Calculated properties

Measurements on WO3 (P6/mmm) find a band gap of 2.81 eV (nanostructure, UV-vis diffuse reflectance). When hexagonal WO3 in P6/mmm is calculated with HSE06, the calculated band gap is 1.7 eV.

We ran DD-r²SCANH on KHCl2 in C2/m and found that its calculated band gap is 9.2 eV.

When CuBC4N4 (copper(I) tetracyanoborate) in P-43m, no. 215 is calculated with B1WC, the calculated band gap is 4.7 eV.

We ran HSE06 on InYSe3 (11-20) in R3c, no. 161 (d_slab = 14.1 Å) and found that its calculated band gap is 1.7 eV.